Computed values

Within r2SCAN meta-GGA, Ti$_{4}$Zn (space group #69) is found to have a volume of 16.6 Å³ per atom. Co4Sb4TeS3 (space group P1) was studied in r2SCAN meta-GGA, where its volume equals 18.0 Å³ per atom. Within r2SCAN meta-GGA, PSb$_{3}$Sn$_{2}$Sr$_{4}$ (space group #8) is found to have a volume of 33.4 Å³ per atom. Within PET-MAD-S 1.6 (machine-learned potential), C$_{2}$NY$_{6}$ (space group #12) is found to have a volume of 22.6 Å³ per atom. NbAu4 (space group I4/m) was studied in r2SCAN meta-GGA, where its volume equals 17.4 Å³ per atom. As measured, ScSe (Fm-3m) has a volume of 20.09 Å³/atom (diffraction). Within rMS-RPBEl, rock-salt scandium monoselenide (space group #225) is found to have a volume of 20.8 Å³ per atom. ordered AlAs$_{0.25}$Sb$_{0.75}$ (space group #121) was studied in GGA-PBEsol, where its volume equals 27.6 Å³ per atom. ordered Mg$_{0.5}$Zn$_{0.5}$O (space group #141) was studied in r2SCAN meta-GGA, where its volume equals 9.5 Å³ per atom. Au$_{3}$In$_{3}$S$_{3}$SeTe$_{2}$ (space group #8) was studied in PET-OMat-S (machine-learned potential), where its volume equals 29.3 Å³ per atom. Within r2SCAN meta-GGA, CoGe$_{2}$IrSr (space group #22) is found to have a volume of 18.4 Å³ per atom. Zn$_{3}$Zr$_{2}$ (space group #63) was studied in r2SCAN meta-GGA, where its volume equals 17.8 Å³ per atom. Within GGA-PBEsol, B$_{2}$GaP$_{3}$ (space group #44) is found to have a volume of 14.0 Å³ per atom.